Computed values

Formula; Symmetry; System; Functional; Result; measured
HfGeO4; I41/amd; -; an optimally tuned hybrid (PBE-based, with a spin-orbit correction); computed E_g^dir − E_g (optimally tuned hybrid) 0.00 eV; -
ErAgSn; P63mc; -; r²SCAN+rVV10; E_form -0.66 eV/atom; -
tetragonal GaO6TaTi(110) slab; P4_2nm; -; band alignment in G0W0 (on r²SCAN's bands); "IP (G0W0) 8.64 eV; one-shot GW electron affinity at the most stable facet 4.89 eV"; -
NaYSe2; Pmmn; -; PBEsol ΔSCF, scaled to measurement; estimated lowest 4f→5d absorption energy of Ce³⁺ 2.72 eV; -
perovskite LaO3Rh; -; -; DD-RSH-CAM with spin-orbit coupling; computed bandgap energy 2.57 eV; band gap 1.6 eV (perovskite, approximate value)
BaB4O7; Pnma; (101) surface; the study of adsorption in HSE06+D4 (starting from r²SCAN's structures); adsorption energy E_ads of NH3 calculated using HSE06 with the D4 dispersion correction -0.96 eV; -
tetragonal IrNi2V; I4/mmm; -; r2SCAN; "largest atomic magnetic moment 0.49 μB; magnetization 0.31 T; abs((N_↑ − N_↓)/(N_↑ + N_↓)) at E_F 40 %; magnetic energy difference ΔE = E_other − E_FM (lowest-energy other order) 10 meV per magnetic atom"; -
orthorhombic Ba3Ga2N4(110) slab; Pnna; -; r2SCAN; γ_surf 0.82 J/m^2; -
CuIn7Si4F24; P-43m; -; PBE0; E_form -2.59 eV/atom; -
rhombohedral Ce3Rh4(3-2-12) slab; R-3; -; r2SCAN; γ_surf 1.15 J/m^2; -
tetragonal Al2La4O; I4/mmm; -; r²SCAN+rVV10; atomic volume 28.5 Å3/atom; -
hexagonal Ca2InN(10-10) slab; P6_3/mmc; -; r2SCAN; workfunction 2.35 eV; -